Formula	Symmetry	Theory	Electronic band gap E$_{g}$ at the r²SCAN+SOC level [eV]	measured
cubic perovskite HfPbO$_{3}$	-	r²SCAN with spin-orbit coupling	2.51	HfPbO3 (perovskite, Pbam): band gap = 3.4 eV (optical measurement)
Ga$_{3}$CuAs$_{2}$Te$_{2}$	P$\bar{4}$m2, #115	r²SCAN with spin-orbit coupling	0.29	-
CoBiS$_{3}$	Pnma, #62	r²SCAN with spin-orbit coupling	0.33	-
AuCuRb$_{2}$Cl$_{6}$	I4/mmm, #139	r²SCAN with spin-orbit coupling	0.24	-
Ge$_{2}$Sb$_{2}$Te$_{5}$	P3m1, #156	r²SCAN with spin-orbit coupling	0.00	Ge2Sb2Te5 (phase not stated): optical gap = 0.5 eV (polycrystal, optical absorption)
alpha-BiB$_{3}$O$_{6}$	-	r²SCAN with spin-orbit coupling	4.00	band gap = 4.55 eV (single crystal)
In$_{2}$AgLiTe$_{4}$	I$\bar{4}$, #82	r²SCAN with spin-orbit coupling	1.04	-